Computed values

r2SCAN predicts that the (411) surface plane of Ta8Ir (space group I4/mmm) has a WF of 4.34 eV.
r²SCAN+rVV10 gives the (105) surface plane of SrNi2As2 (space group I4/mmm) (nonmagnetic calculation) a WF of 3.21 eV.
r2SCAN gives the (121) surface plane of LaNi2PtB (space group Imma) (nonmagnetic calculation) a WF of 3.81 eV.
r2SCAN gives the (110) surface of Sc4Mg3Cu (space group P4/mmm) a WF of 3.46 eV.
r2SCAN gives the (100) surface plane of Pt2Ge5 (space group C2/c) a WF of 4.65 eV.
r2SCAN predicts that the (111) surface plane of ZrCu6Si2 (space group P4/mmm) has a WF of 4.40 eV.
r2SCAN predicts that the (2-1-11) surface plane of WAlSi (space group P3212) has a WF of 4.56 eV.
r²SCAN+rVV10 predicts that the (170) surface of TaNiB (space group Cmcm) (no spin) has a WF of 4.76 eV.
r2SCAN gives the (4-3-11) surface plane of Hf3Rh4 (space group R-3) a WF of 3.87 eV.
r2SCAN predicts that the (110) surface plane of K2Cu2Te5 (space group Cmcm) has a WF of 4.31 eV.
r2SCAN predicts that the (001) surface plane of Ba3Ru2O7 (space group I4/mmm) has a WF of 1.63 eV.
r²SCAN+rVV10 predicts that the (110) surface plane of LiScSb (space group P4/nmm) has a WF of 2.71 eV.
r2SCAN gives the (10-14) surface plane of Y3Cu2Al7 (space group R-3m) a WF of 3.43 eV.
r2SCAN gives the (011) surface plane of Sc3HfTa2N6 (space group Cmcm) a WF of 3.87 eV.
r2SCAN predicts that the (001) surface plane of IrAl5 (space group I4/mcm) has a WF of 4.36 eV.
r2SCAN predicts that the (11-20) surface plane of Nb7Rh6 (space group R-3m) has a WF of 4.21 eV.
r²SCAN+rVV10 gives the (010) surface plane of CuPtSbS2 (space group Cmc21) a WF of 4.94 eV.
r2SCAN gives the (211) surface plane of Sr2Cu3Sn5 (space group Ibam) a WF of 3.84 eV.
r2SCAN predicts that the (001) surface plane of V4P3 (space group Cmcm) has a WF of 4.73 eV.
r2SCAN gives the (20-21) surface plane of double hexagonal close-packed lanthanum a WF of 3.03 eV. Measurements on La (P63/mmc) find a work function of 3.5 eV (photoelectric measurement).
PBEsol gives the (023) surface of Ti4BeN2 (space group Cmcm) a WF of 3.67 eV.
r2SCAN predicts that the (21-37) surface plane of PdCu6 (space group R-3m) has a WF of 4.67 eV.
r2SCAN gives the (10-1) surface plane of Sc3TeSe (space group P21/m) a WF of 3.28 eV.
r2SCAN predicts that the (100) surface plane of TiRhGe (space group Pnma) has a WF of 3.33 eV.